Computed values

[PBE+D3(BJ)] ordered WS₁.₅Se₀.₅ (space group Pmm2), Bi incorporated on the Se sublattice (Bi_{Se}), site fraction 1/4 (remark: doubtful: the moment doesn't fit the electron count, so bands are partly filled on this k-mesh): net spin magnetisation per cell = 0.756 μB, largest local magnetic moment (spin contribution) = 0.120 μB
[MACE-MPA-0+D3(BJ) (machine-learned potential)] In7GaTeSe7 (space group P3m1), As substituting for Se (site 4 of 7), 1 in 28: energy of substitution = 1.45 eV
[SevenNet-0 (machine-learned potential)] ordered W₀.₅Mo₀.₅Si₂ (space group C2/m): incompressibility = 213 GPa
[PBE] delta′-Ti₂N (remark: doubtful: it includes the strain energy of another functional's geometry): formation enthalpy = -1.32 eV atom⁻¹; vs experiment: Ti2N (P42/mnm): formation enthalpy -397.4 kJ/mol (handbook value quoted as experimental)
[LDA] TiSi₃C₄ (space group P3m1) (remark: doubtful: it includes the strain energy of another functional's geometry): formation enthalpy = -0.15 eV atom⁻¹
[PBEsol] Mg₆SeTe₅ (space group Cm): formation enthalpy = -0.88 eV atom⁻¹
[WC] B1 ZrN (001), slab thickness = 11.4 Å: theoretical energy gap = 0.00 eV; vs experiment: bulk ZrN (NaCl type, Fm-3m): band gap 0 eV (a metal, no gap)
[AM05] chalcopyrite GaAgS₂ (110) (space group I4̄2d), slab thickness = 4.0 Å: ionization potential = 6.12 eV